Calculations on orthorhombic AgAuIn$_2$Bi$_2$ (F222) with DFT-PBEsol yield a volume of 24 Å³/atom.
With PET-OMAD-S (machine-learned potential), we obtain for MgWO4 (Cmcm) a volume of 13 Å³/atom. When MgWO4 (P2/c) is measured, the volume is 10.98 Å³/atom (diffraction).